Within SevenNet-0 (machine-learned potential), BiBaLi in P-62m (uniaxially strained by -1% along [0001]) is found to have a V/N of 35.3 Å^3/atom.
SnGe in I-4m2 was studied in MACE-MPA-0 (machine-learned potential), where its V/N equals 23.7 Å^3/atom.
As measured, Bi (R-3m) has a volume of 35.07 Å³/atom (78 K, diffraction). Within LDA, simple cubic Bi in Pm-3m is found to have a V/N of 33.1 Å^3/atom.
Li2Cd4PtNi in R-3m was studied in PBE, where its V/N equals 16.9 Å^3/atom.